DFT results

With DD-r2SCANH with spin-orbit coupling, we obtain for Ba2SiSe2S2 (P21/m) a theoretical bandgap of 4.35 eV.
With HSE, we obtain for NbGaSi (Fdd2) a theoretical bandgap of 0.00 eV.
With an optimally tuned hybrid with spin-orbit coupling, we obtain for Sn15PbBe8Mg8P32 (I-4) a theoretical bandgap of 1.57 eV.
With HSE, we obtain for ScCsSeS (R3m) a theoretical bandgap of 2.25 eV.
With HSE, we obtain for InTaO3 (C2/m) a theoretical bandgap of 2.42 eV.
Calculations on Mg4InPTe4 (Cmc21) (start: r²SCAN) with GW (G0W0 from r2SCAN) yield a theoretical bandgap of 3.31 eV.
In the lab, BaSF (C2/m) shows a band gap of 2.7 eV (optical reflectance). With HSE, we obtain for BaSF (Cmce) a theoretical bandgap of 2.94 eV.
With HSE, we obtain for AlSiCN (Pmn21) a theoretical bandgap of 2.32 eV.
With DD-r2SCANH with spin-orbit coupling, we obtain for norsethite barium magnesium carbonate (R-3c) a theoretical bandgap of 8.57 eV.
With r2SCAN+rVV10, we obtain for Rh3La4 (I-43d) a theoretical bandgap of 0.00 eV.
With r²SCAN, we obtain for SnLa6Ge2S14 (P3) a theoretical bandgap of 1.06 eV.
Calculations on In4HfRuB6O18 (P-1) with r²SCAN yield a theoretical bandgap of 0.98 eV.
With r²SCAN, we obtain for CuZn6Be8InS16 (R3m) a theoretical bandgap of 1.47 eV.
With HSE, we obtain for BaCaCdGa2GeO8 (Pc) a theoretical bandgap of 4.24 eV.
With HSE, we obtain for EuZn7Ni8C32N32 (C2) a theoretical bandgap of 2.05 eV.
Calculations on Zn2CuLuO4 (R-3m) with HSE yield a theoretical bandgap of 2.72 eV.
With r²SCAN, we obtain for Zr2TiNi2 (Pnnm) a theoretical bandgap of 0.00 eV.
With HSE, we obtain for ordered GeTe0.25Se0.75 (R3m) a theoretical bandgap of 0.36 eV.
With GW (G0W0 from r2SCAN), we obtain for AlLi2CsO3 (Ama2) a theoretical bandgap of 6.75 eV.
With HSE, we obtain for Zr2Y2CeK2O10 (I4/mmm) a theoretical bandgap of 3.64 eV.
With HSE, we obtain for (COS)(CO2)7 (R3) a theoretical bandgap of 6.62 eV.
As measured, CuBS2 (I-42d) has a band gap of 3.61 eV (powder, UV-Vis diffuse reflectance). With HSE06+D3, we obtain for CuBS2 (I-42d) a theoretical bandgap of 2.65 eV.
With HSE, we obtain for IrAl5Bi6Te6O36 (P321) a theoretical bandgap of 3.00 eV.
With HSE, we obtain for SnGeSe4 (I-4) a theoretical bandgap of 2.23 eV.